{"compound": "tantalum(V) oxide", "space_group": "Pmm2, orthorhombic", "method": "r2SCAN", "hole mass (harmonic mean over directions) [m_e]": 1.812}
{"compound": "ZrSeS", "space_group": "P3m1", "method": "r2SCAN", "hole mass (harmonic mean over directions) [m_e]": 0.345}
{"compound": "AlB5N6", "space_group": "P-62m", "system": "+3% uniaxial strain along [1-100], other dimensions held", "method": "rev-vdW-DF2", "hole mass (harmonic mean over directions) [m_e]": 1.058, "energy relative to the unstrained cell [meV/atom]": 18.67, "uniaxial stress, positive in tension [GPa]": 20.38}
{"compound": "ScGe2SbTe5", "space_group": "P3m1, trigonal", "method": "rVV10", "hole mass (harmonic mean over directions) [m_e]": 0.157}
{"compound": "ordered W0.5Mo0.5SSe", "space_group": "P3m1, trigonal", "system": "at 1 gigapascals", "method": "GFN1-xTB (tight binding)", "hole mass (harmonic mean over directions) [m_e]": 0.625}
{"compound": "Sn3MgO4", "space_group": "Cm, monoclinic", "method": "LDA", "hole mass (harmonic mean over directions) [m_e]": 2.160}
{"compound": "MoCrO6", "system": "atomically thin sheet, biaxial strain ε_∥ = +1%", "method": "PBEsol", "hole mass (harmonic mean over directions) [m_e]": 1.276, "energy relative to the unstrained cell [meV/atom]": 0.406, "mean in-plane stress, positive in tension [N/m]": 0.825}
{"compound": "ordered SrHf0.5Ti0.5O3", "space_group": "Amm2, orthorhombic", "system": "+2.4% uniaxial deformation along [100]", "method": "PBEsol", "remark": "doubtful", "hole mass (harmonic mean over directions) [m_e]": 1.471}
{"compound": "Na6SiWO8", "space_group": "P2, monoclinic", "method": "r2SCAN", "remark": "doubtful", "hole mass (harmonic mean over directions) [m_e]": 3.205}
{"compound": "ScCsRb2F6", "space_group": "I4/m, tetragonal", "method": "r2SCAN", "remark": "doubtful", "hole mass (harmonic mean over directions) [m_e]": 3.570}
{"compound": "Ag3PS3", "space_group": "R3c, rhombohedral", "method": "r2SCAN", "hole mass (harmonic mean over directions) [m_e]": 0.565}
{"compound": "NbAgK2S4", "space_group": "Fddd, orthorhombic", "method": "PBE", "hole mass (harmonic mean over directions) [m_e]": 1.523}
{"compound": "3R-MoSe2", "space_group": "R3m", "method": "GFN1-xTB (tight binding)", "remark": "doubtful: it relaxed to a cell whose proportions differ from the given one's by over 8%", "hole mass (harmonic mean over directions) [m_e]": 1.269, "experimental value": "MoSe2 (P63/mmc): hole mass 0.6 m_e (monolayer, 80 K, micro-ARPES)"}
{"compound": "Ge2Si", "space_group": "I-4m2, tetragonal", "system": "+2% (110) biaxial strain, out-of-plane dimension fixed", "method": "GFN1-xTB (tight binding)", "remark": "doubtful: the gap is so narrow that the bands may be inverted", "hole mass (harmonic mean over directions) [m_e]": 0.093}
{"compound": "HInO2", "space_group": "Pmn21", "system": "+3% uniaxial strain along [001], other dimensions held", "method": "PBEsol", "remark": "doubtful", "hole mass (harmonic mean over directions) [m_e]": 1.728}
{"compound": "ordered Ga0.5Al0.5BN2", "space_group": "Cm, monoclinic", "system": "-2.4% isotropic strain within the (001) plane", "method": "PBEsol", "hole mass (harmonic mean over directions) [m_e]": 0.715, "energy relative to the unstrained cell [meV/atom]": 16.71, "mean in-plane stress, positive in tension [GPa]": -13.77}
{"compound": "PbInI3", "space_group": "Cmcm, orthorhombic", "method": "PBEsol", "hole mass (harmonic mean over directions) [m_e]": 0.995}
{"compound": "ReVS4", "system": "atomically thin sheet, biaxial strain ε_∥ = +1%", "method": "r2SCAN", "hole mass (harmonic mean over directions) [m_e]": 2.136, "energy relative to the unstrained cell [meV/atom]": 2.772, "mean in-plane stress, positive in tension [N/m]": 1.641}
{"compound": "ordered In0.75Ga0.25Se0.75S0.25", "system": "atomically thin sheet, biaxial strain ε_∥ = +2.4%", "method": "revPBE+D3(BJ)", "hole mass (harmonic mean over directions) [m_e]": 2.621}
{"compound": "sinoite (disilicon dinitride oxide)", "system": "at 10 gigapascals", "method": "PBEsol", "hole mass (harmonic mean over directions) [m_e]": 1.429}
{"compound": "zirconium orthogermanate", "space_group": "I-4m2, tetragonal", "method": "PBEsol", "remark": "doubtful", "hole mass (harmonic mean over directions) [m_e]": 5.158}
{"compound": "lithium bismuthate", "space_group": "R-3c, rhombohedral", "method": "mBJ", "remark": "doubtful", "hole mass (harmonic mean over directions) [m_e]": 2.401}
{"compound": "Sb2ScAlO6", "space_group": "C2/m, monoclinic", "method": "PBEsol", "remark": "doubtful", "hole mass (harmonic mean over directions) [m_e]": 1.521}
{"compound": "PbAl2SnO6", "space_group": "I-42m", "method": "PBEsol", "remark": "doubtful", "hole mass (harmonic mean over directions) [m_e]": 0.757}
{"compound": "MgGeO2", "space_group": "P4mm, tetragonal", "system": "at 6 gigapascals", "method": "GLLB-SC", "hole mass (harmonic mean over directions) [m_e]": 0.871}
{"compound": "CuBiSeO", "space_group": "P4/nmm, tetragonal", "system": "-1% isotropic strain within the (110) plane", "method": "r2SCAN", "remark": "doubtful", "hole mass (harmonic mean over directions) [m_e]": 0.483, "experimental value": "CuBiSeO (P4/nmm): hole mass 0.8 m_e (polycrystal, 298 K, density-of-states, undoped, single parabolic band analysis with acoustic phonon scattering, Seebeck and carrier concentration)"}
{"compound": "CdS", "space_group": "P63mc", "method": "PBEsol", "hole mass (harmonic mean over directions) [m_e]": 0.289, "experimental value": "CdS (wurtzite, P63mc): hole mass 0.8 m_e"}
{"compound": "Sc3Ti2N3O4", "space_group": "I-4m2", "method": "PBEsol", "hole mass (harmonic mean over directions) [m_e]": 0.382}
{"compound": "InSc2AlO6", "space_group": "R3", "method": "PBEsol", "remark": "doubtful", "hole mass (harmonic mean over directions) [m_e]": 1.769}
{"compound": "ScB4N5", "space_group": "R3m, rhombohedral", "method": "r2SCAN", "hole mass (harmonic mean over directions) [m_e]": 0.718}
{"compound": "PtTi2Ba4O10", "space_group": "Cmce, orthorhombic", "system": "+3% uniaxial deformation along [010]", "method": "PBE", "remark": "doubtful", "hole mass (harmonic mean over directions) [m_e]": 2.404}
{"compound": "Ta2HfCaO8", "space_group": "P2, monoclinic", "method": "optB88-vdW", "remark": "doubtful", "hole mass (harmonic mean over directions) [m_e]": 2.574}